Computed values

[PBEsol] Hf2GeSiO8 (I-4, No. 82), neutral hafnium vacancy (site 2 of 2), 24-atom supercell, referenced to the pure elements: defect formation energy = 17.47 eV
[LDA] InGaSe2 (P4/mmm, No. 123), arsenic replacing selenium (next to 2 Ga and 4 In), on 1 of 16 sublattice sites: density of states within about 0.4 eV of the Fermi level = 0.367 states/eV per atom
[PBEsol] α-V2O5 (Pmmn), (010) surface, 5.8 Å film: computed band gap = 1.59 eV [observed: bulk V2O5 (Pmmn): band gap = 2.2 eV]
[PBEsol+D3] Ga3AlIn2N6 (P31m, No. 157): mean electron mass = 0.14 electron masses
[PET-OMat-S (machine-learned potential)] PdNiGe2 (P21/m, No. 11): volume = 15.2 Å³ per atom
[PBEsol] CdZnO2 (R3m, No. 160), (11-20) slab, 5.0 Å slab: computed smallest direct gap = 1.059 eV
[PBEsol] HfSi5N8 (I-4, No. 82), neutral nitrogen vacancy (next to 3 Si), 28-atom supercell, referenced to the pure elements (remark: doubtful): defect formation energy = 4.94 eV
[PET-OMat-S+D3(BJ) (machine-learned potential)] Sn2Pt2S7Se (Cm, No. 8): shear modulus (Hill average) = 22.38 GPa, Young's modulus (Hill average) = 56.02 GPa, Poisson's ratio (Hill average) = 0.252
[WC] Rh3Al (P63/mmc), Ga substituting for Al, 1 in 6 (remark: doubtful: it includes the strain energy of another functional's geometry): substitution energy = 0.74 eV
[PBEsol] MgO (Fm-3m), (001) surface, 6.3 Å film: ionization potential = 5.28 eV [observed: MgO (Fm-3m): ionisation energy = 6.7 eV (MIES)]
[r2SCAN] K4ZnP2 (R-3m, No. 166), (11-20) slab, 5.7 Å slab: ionization potential = 1.96 eV
[PET-OMAD-S (machine-learned potential)] ZnCdSn2O6 (R3), Ga substituting for Sn (site 2 of 2), 1 in 8: substitution energy = 0.57 eV
[optB88-vdW] Bi3SbSeTe5 (Cm, No. 8), sheet, N = 3 layers (remark: doubtful): ionization potential = 4.75 eV
[r2SCAN] GeSi2N4 (Pm, No. 6), oxygen replacing nitrogen (site 5 of 8), on 1 of 16 sublattice sites: computed widest gap near the Fermi level = 3.616 eV, computed gap between filled and empty levels = 0.000 eV
[HSE06] Sn4GeSeTe4 (R3m, No. 160), (11-20) slab, 8.7 Å slab: electron affinity = 3.86 eV
[PBE] Nb3VN4 (P-6m2, No. 187), (11-20) slab, 5.8 Å slab: surface energy = 2.72 J/m²
[PBEsol] AgAl5 (C2/m), (100) surface, 7.1 Å film: surface energy = 0.92 J/m²
[PBEsol] Ag3CuSn2 (Immm, No. 71), (010) slab, 8.4 Å slab (remark: doubtful): density of states within about 0.2 eV of the Fermi level = 0.394 states/eV per atom
[MACE-MPA-0+D3(BJ) (machine-learned potential)] MgCdCl4 (P2/c): lowest optical phonon at the zone centre (negative if imaginary) = 41.74 cm⁻¹
[PBEsol] Li2SbNbO6 (Amm2), (010) surface, 10.0 Å film: mean distance to the nearest neighbour = 1.892 Å, distance between the film's outermost nuclei = 9.208 Å, shortest distance between two atoms = 1.757 Å
[PBEsol] ferroelectric orthorhombic hafnium dioxide, (100) slab, 10.4 Å slab: surface energy = 1.54 J/m²
[PET-OMat-S (machine-learned potential)] Mg2Hg2ZnTe5 (Cm, No. 8), (010) slab, 4.5 Å slab: surface energy = 0.17 J/m²
[PBEsol] cubic scandium mononitride, (001) slab, 9.0 Å slab: work function = 3.56 eV
[WC] 2H-zinc(II) sulfide: computed band gap = 1.89 eV [observed: band gap = 3.91 eV (2H, 2 K, gap at Gamma)]
[PET-OMat-S (machine-learned potential)] CoNiSi4 (C2/m, No. 12), (100) slab, 12.3 Å slab: surface energy = 1.30 J/m²
[PBE+D3(BJ)] 1T-Nb2CS2 (P-3m1, No. 164): lattice constant a = 3.241 Å, lattice constant c = 8.438 Å, density = 5.668 g/cm³, mean distance to the nearest neighbour = 2.324 Å, mean spacing of the layers = 8.438 Å [observed: a = 3.269, c = 8.547 Å (diffraction)]
[r2SCAN+D3(BJ)] WMoGe2Si2 (Cmmm, No. 65), neutral germanium vacancy, periodic cell with 36 atoms: density of states within about 0.4 eV of the Fermi level = 0.294 states/eV per atom
[r2SCAN] half-Heusler YNiBi, (110) slab, 11.3 Å slab: work function = 3.56 eV
[PET-OMat-S (machine-learned potential)] AuCuSb2 (P-3m1, No. 164) (remark: without LO-TO splitting): top optical phonon = 178 cm⁻¹
[PBEsol] CeMn2Ge2 (I4/mmm, No. 139), neutral cerium-on-manganese antisite, periodic cell with 25 atoms: mean outward shift of the defect site's first shell of neighbours = 0.300 Å, largest shift of a host atom = 0.300 Å
[LDA] CoCrS2Br2 (Pmm2, No. 25), sheet, 1-layer-thick film: work function = 5.81 eV
[PBEsol] NbNiSi (F-43m, No. 216), tantalum replacing niobium, on 1 of 8 sublattice sites (remark: doubtful): density of states within about 0.4 eV of the Fermi level = 0.799 states/eV per atom